[r2SCAN+rVV10] Zr2NS2Cl (P-3m1): calculated min. direct gap = 1.97 eV
[r2SCAN+rVV10] SbTeI (C2/m): ρ_calc = 5.84 g cm⁻³, decomposition energy (negative if stable) = -27 meV/atom, cohesive energy = 2.51 eV atom⁻¹; vs experiment: SbTeI (orthorhombic): density 5.96 g/cm³ (X-ray density)
[DFT-PBEsol] CuSrK2 (R-3m): ρ_calc = 2.00 g cm⁻³, DOS at EF = 0.60 per eV per atom
[DFT-PBEsol] Bi2CoZr6 (P-62m): phonon-limited electrical resistivity at 300 K in the lowest-resistivity direction = 29.85 μΩ·cm, resistivity anisotropy ρ_max/ρ_min = 4.68, electron-phonon resistivity at 77 K in the Ziman approximation = 11.19 μΩ·cm, temperature coefficient of the phonon-limited resistivity at 300 K = 0.35 % per K, Drude relaxation time at 300 K = 8.2 fs, PBEsol plasma energy = 3.08 eV
[PBEsol, of the electrons alone, at long wavelengths] Li2TiWO6 (R3): optical refractive index = 2.405, refractive index anisotropy (Δn) = 0.052
[DFT-HSE06] RuVAs (P-62m): calculated energy band gap = 0.0 eV
[DFT-r2SCAN] SrGeB2O6 (P1): volume per atom = 11 Å3/atom
[DFT-r2SCAN] Li2SO4·H2O (P21): volume per atom = 10 Å3/atom; vs experiment: volume 10.33 Å³/atom (diffraction)